Simulation summary

- Sr2HfTiO6 in Amm2, #38, uniaxial [010] strain of -1.5%: DFT-PBEsol conduction-band effective mass 2.11 m₀
- silver(I) tellurite in Pma2, #28: PBE+D4 conduction-band effective mass 0.73 m₀
- Na3As-type trirubidium antimonide: GLLB-SC conduction-band effective mass 0.25 m₀
- Na2PtH6 in Fm-3m, #225, (001)-plane biaxial strain: +3%, cell clamped out of plane: DFT-PBEsol E_strained − E_unstrained 2.853 meV/atom, average of the two in-plane principal stresses (tension taken as positive) 1.593 GPa
- tungsten digermanide in I4/mmm, #139, external pressure of 3 GPa: PW91 density of states within about 0.2 eV of the Fermi energy 0.270 states/eV per atom, average band velocity magnitude at E_F 4.648 10⁵ m/s
- In2Ga2PSbAs2 in C2, at 4 GPa: DFT-PBE a-axis length 13.02 Å, lattice parameter b 5.910 Å, cell parameter along the c axis 5.912 Å, ρ 5.473 g/cm3, mean nearest-neighbor separation 2.456 Å, shortest center-to-vertex distance in the Sb coordination polyhedron 2.607 Å
- Sn4C9Si3 in P3m1, #156, (0001)-plane biaxial strain: +2.4%, cell clamped out of plane: r²SCAN+SOC density of states within about 0.4 eV of the Fermi energy 0.147 states/eV per atom
- BaPb2As2O8 in P1, #1, +1% (010) biaxial strain: GLLB-SC calculated minimum vertical band gap 5.758 eV
- TaSiCSn in Pmm2, #25: PET-MAD-S 1.6 (machine-learned potential) mean atomic volume 17 Å^3/atom
- BiRu2AlO6 in R3: revTPSS density of states within about 0.2 eV of the Fermi energy 0.847 states/eV per atom
- LiHTa2O6 in R3, #146: DFT-PBE formation energy from the elements -2.3 eV/atom
- Ba3SnTi2O9 in P4/mmm: DFT-PBEsol ρ 6.513 g/cm3, mean nearest-neighbor separation 2.159 Å, a-axis length 4.035 Å, cell parameter along the c axis 12.07 Å, mean Sn-site bond distance (CN = 6) 2.046 Å
- HfZrRu3N5 in Imm2, #44: PET-OMat-S (machine-learned potential) (remark: without LO-TO splitting) highest Γ-point phonon frequency 601 cm^-1
- CdCl2-type CdBr2 in R-3m: PBE0@PBE calculated band-gap energy 4.6 eV [measured: optical gap 4.96 eV (lowest exciton absorption band)]
- SrCaPb2O6 in P4/mmm, #123: SevenNet-0 (machine-learned potential) mean atomic volume 16 Å^3/atom
- Cd2MnZnTe4 in Cm: DFT-PBE conduction-band effective mass 0.06 m₀
- SnPbSi6 in R3m, #160: MACE-MPA-0 (machine-learned potential) single-crystal elastic constant C44 22.04 GPa, ν_H 0.328, longitudinal sound speed in the polycrystalline material 4.663 km/s, aggregate shear-wave velocity V_S 2.360 km/s, Debye characteristic temperature from elastic data 272.0 K
- W3VS7Se in P3m1, #156: DFT (LDA) density of states within about 0.4 eV of the Fermi energy 0.223 states/eV per atom, maximum spin magnetic moment on a single atom 0.000 μB, spin polarization P close to the Fermi level -7.98 %
- Sc3AlN4 in Pm, #6: DFT-PBE mean atomic volume 13 Å^3/atom
- YScNi2Ga10 in Pmmm, #47: MACE-MPA-0 (machine-learned potential) formation energy from the elements -0.5 eV/atom
- ceria (CeO2) in Fm-3m, +1% uniaxial strain along [110]: DFT-PBE mean atomic volume 14 Å^3/atom [measured: unstrained CeO2 (Fm-3m): volume 13.19 Å³/atom (295 K, diffraction)]
- fluorite-type Al2Cu in Fm-3m, #225, -3% (001) biaxial strain: r²SCAN+D4 mean atomic volume 15 Å^3/atom [measured: unstrained Al2Cu (I4/mcm): volume 14.96 Å³/atom (diffraction)]
- Ir3Ga in Pm-3m, #221: AM05 (remark: without LO-TO splitting) highest Γ-point phonon frequency 199 cm^-1
- Sn8S3Se3Te2 in Pm, #6: revTPSS (remark: doubtful: it includes the strain energy of another functional's geometry) formation energy from the elements -0.4 eV/atom
- HfZr2TiN4 in Cmmm: PET-OMAD-S (machine-learned potential) mean atomic volume 11 Å^3/atom
- SiGe3 in Cmcm, #63: PET-OMat-S (machine-learned potential) mean atomic volume 23 Å^3/atom
- Cd4SeSTe2 in Pm, #6: DFT-PBEsol formation energy from the elements -0.4 eV/atom
- Mo4O5 in I4/m, #87: PET-OMAD-S (machine-learned potential) (remark: doubtful: the cell's symmetry or starting geometry may have kept it from a lower structure) mean atomic volume 11 Å^3/atom
- YLuAl2O6 in P-3m1, #164, uniaxial [0001] strain of +3.6%: DFT (r2SCAN) hole effective mass m_h* harmonically averaged over directions 1.321 m₀, E_strained − E_unstrained 8.017 meV/atom, σ (uniaxial, tension positive) 6.442 GPa
- rock-salt LaS in Fm-3m: revPBE density of states within about 0.2 eV of the Fermi energy 0.587 states/eV per atom, average band velocity magnitude at E_F 6.791 10⁵ m/s
- Ge3Si3N8 in P-6, #174, -2.25% (0001) biaxial strain: AM05 hole effective mass m_h* harmonically averaged over directions 1.354 m₀
- Sc2InAlN4 in Cmmm, -2% uniaxial strain along [100]: LAK (remark: doubtful) conduction-band effective mass 0.37 m₀